Calculated properties

## PbSeS [Pmn21]
AM05 results
remark: doubtful: the cell and its end members may not have kept one structure
energy of mixing ΔE_mix (reference states: PbSe2 and PbS2, both in space group Pnnm): 10.20 meV per atom

## Tl2VF6 [Fm-3m], +1.6% uniaxial strain along [111]
MACE-MPA-0 (machine-learned potential) results
atomic volume: 19 Å³/atom

## ordered Zr0.75Ti0.25N [Pmm2]
r2SCAN+D3(BJ)-ATM results
atomic volume: 11 Å³/atom

## GeCu2O4 [Fddd]
DFT-HSE06 results
remark: without LO-TO splitting
highest optical phonon frequency at Γ: 814 cm⁻¹

## GdTlS2 [R-3m]
DFT-HSE06 results
largest local spin magnetic moment μ_spin: 7.019 μB

## LuRhH6 [R-3m]
SG4 results
atomic volume: 8 Å³/atom

## Cs2TaSI5 [I4mm]
DFT-HSE06 results
formation energy from the elements: -1.2 eV/atom

## ilmenite-type nickel(II) titanate, uniaxially strained by +3% along [1-100]
r2SCAN+rVV10 results
remark: not the ground state
net magnetization: 0.4 μB per atom
experiment: unstrained NiTiO3 (R-3): saturation moment per atom 0.446 μB (in a saturating field, 1.5 K, pulsed-field magnetisation)

## ordered MgS0.8Te0.2 [I-4m2], under biaxial strain of +2% in the (001) plane
DFT (LDA) results
atomic volume: 24 Å³/atom

## SrCaAg2Cu2Si4 [C222]
DFT-PBEsol results
longitudinal wave speed cL in a polycrystal: 5.380 km s⁻¹
transverse elastic wave velocity in the polycrystal: 3.007 km s⁻¹
θD from elastic constants: 382.2 K

## CaMn2Sn2 [I4/mmm]
DFT-PBEsol results
ρ: 5.957 g/cm³
mean nearest-neighbour distance: 2.772 angstrom
unit-cell edge length a: 4.301 angstrom
c-axis lattice parameter: 11.67 angstrom
avg. NN distance at the Ca site (16 neighbors): 3.489 angstrom

## γ′-trinickel aluminide [Pm-3m], uniaxial [001] strain of +2%, laterally clamped
LDA+SOC results
net magnetization: 0.1 μB per atom
experiment: unstrained Ni3Al (L12, Pm-3m): saturation moment per atom 0.0575 μB

## rhombohedral germanium monotelluride
optB88-vdW results
lowest optical phonon frequency at Γ (imaginary shown as negative): 97.67 cm⁻¹

## Al5N2As3 [Cm]
DFT-r2SCAN results
ρ: 3.830 g/cm³
mean nearest-neighbour distance: 2.071 angstrom
unit-cell edge length a: 12.20 angstrom
b-axis length: 3.626 angstrom
c-axis lattice parameter: 8.887 angstrom
lattice angle β of the conventional cell: 121.2 deg

## NiTi [P21/m], uniaxial [100] strain of +2%, laterally clamped
DFT-r2SCAN results
lowest optical phonon frequency at Γ (imaginary shown as negative): 152.0 cm⁻¹

## Al5C3N [P63mc], uniaxially strained by -0.5% along [11-20]
DFT-PBEsol results
remark: without LO-TO splitting
highest optical phonon frequency at Γ: 864 cm⁻¹
experiment: unstrained Al5C3N (P63mc): highest zone-centre phonon 855 cm⁻¹ (powder, Raman backscattering)

## KSr2O6I [R-3]
r2SCAN+D3(BJ) results
mh* (harmonic average over directions): 2.696 m_e

## ruthenium ditelluride [Pa-3]
DFT-PBEsol results
atomic volume: 22 Å³/atom
experiment: volume 21.75 Å³/atom (diffraction)

## Ca4Cu [Pm-3m]
MACE-MPA-0 (machine-learned potential) results
longitudinal wave speed cL in a polycrystal: 4.289 km s⁻¹
transverse elastic wave velocity in the polycrystal: 2.402 km s⁻¹
θD from elastic constants: 238.7 K

## Ti2Mo2S5Te3 [P3m1], +1.5% uniaxial strain along [1-100]
optB86b-vdW results
calculated bandgap energy: 0.0 eV

## C15 TaV2, under biaxial strain of -0.8% in the (111) plane
DFT-PBEsol results
density of states within about 0.2 eV of the Fermi energy: 1.450 states/eV per atom
strain energy: 0.733 meV per atom
mean in-plane stress σ∥ (positive = tensile): -1.418 GPa

## WMoNiAl [F-43m]
PET-OMat-S (machine-learned potential) results
longitudinal wave speed cL in a polycrystal: 5.170 km s⁻¹
transverse elastic wave velocity in the polycrystal: 2.388 km s⁻¹
θD from elastic constants: 329.2 K

## PbTiO3 [P21/m], -1.5% biaxial strain in the (100) plane
DFT-r2SCAN results
largest O–ligand distance in the first coordination shell: 2.000 angstrom
relative change in the (100) interplanar spacing: 1.295 %

## indium monoxide [I4/mmm]
DFT-HSE06 results
calculated smallest valence-to-conduction band gap at the same k-point: 1.678 eV

## Pt2AgGa [Fmmm]
rev-vdW-DF2 results
density of states within about 0.4 eV of the Fermi energy: 0.270 states/eV per atom

## tetragonal rutile stannic oxide, under biaxial strain of +2% in the (100) plane
DFT-PBEsol results
atomic volume: 12 Å³/atom
experiment: unstrained SnO2 (P42/mnm): volume 11.91 Å³/atom (diffraction)

## Cd3Hg3S2Se4 [P3m1]
DFT-PBEsol results
K0: 54 GPa

## Zr4ZnSnC2 [P-6m2]
DFT-r2SCAN results
atomic volume: 18 Å³/atom

## Dy2CuAu [Fm-3m]
SevenNet-l3i5 (machine-learned potential) results
atomic volume: 22 Å³/atom

## zinc-blende BeSe [F-43m]
LAK results
calculated smallest valence-to-conduction band gap at the same k-point: 5.460 eV
experiment: smallest direct gap 5.5 eV (zincblende, direct gap at zone centre)

## HfPd6In [P4/mmm]
DFT-PBEsol results
elastic constant C33: 244.4 GPa
elastic constant C44: 99.31 GPa
νH: 0.323
longitudinal wave speed cL in a polycrystal: 4.777 km s⁻¹
transverse elastic wave velocity in the polycrystal: 2.442 km s⁻¹
θD from elastic constants: 326.2 K

## CsHSe [R3m]
DFT-PBEsol results
calculated bandgap energy: 2.6 eV